{"formula": "monoclinic Al5P2AsSb2", "sg": "Cm", "xc": "HSE06", "computed band gap [eV]": 1.71}
{"formula": "Ga2Si2O7", "sg": "C2/m", "case": "-2.4% uniaxial strain along [001]", "xc": "PBEsol", "volume [Å³ per atom]": 10.3}
{"formula": "orthorhombic LuGaO3", "sg": "Imma", "xc": "SevenNet-0+D3(BJ) (machine-learned potential)", "shear modulus (Hill average) [GPa]": 62.81, "Young's modulus (Hill average) [GPa]": 168.8, "Poisson's ratio (Hill average)": 0.344, "longitudinal speed of sound in a polycrystal [km/s]": 5.435, "transverse speed of sound in a polycrystal [km/s]": 2.654, "elastic Debye temperature [K]": 400.3}
{"formula": "IrNiCu2", "sg": "C2/m", "case": "+2% biaxial strain in the (100) plane, other dimensions held", "xc": "HSE06", "density of states within about 0.2 eV of the Fermi level [states/eV per atom]": 0.376, "mean Fermi velocity [10⁵ m/s]": 5.584, "energy relative to the unstrained cell [meV/atom]": 15.53, "mean in-plane stress, positive in tension [GPa]": 9.678}
{"formula": "trigonal Ge3Si2C", "sg": "P3m1", "xc": "rSCAN", "density of states within about 0.4 eV of the Fermi level [states/eV per atom]": 0.109}
{"formula": "layered hexagonal MgMoN2", "case": "+3% shear strain between [11-20] and [0001]", "xc": "HSE06", "onset of strong absorption (10 per μm) [eV]": 2.639, "reflectance at 589 nm [%]": 30.57, "refractive index at 589 nm": 3.473, "extinction coefficient at 589 nm": 0.001, "refractive index at 193 nm": 3.185, "extinction coefficient at 193 nm": 1.543}
{"formula": "La6C2BiSb", "sg": "Fm-3m", "xc": "LAK", "remark": "doubtful: it includes the strain energy of another functional's geometry", "formation energy [eV per atom]": -0.62}
{"formula": "orthorhombic KNbO3 (potassium niobium oxide)", "sg": "Amm2", "case": "at 7.5 GPa", "xc": "r2SCAN", "volume [Å³ per atom]": 12.4, "observed": "KNbO3 (Amm2) at ambient pressure: volume = 12.94 Å³/atom (diffraction)"}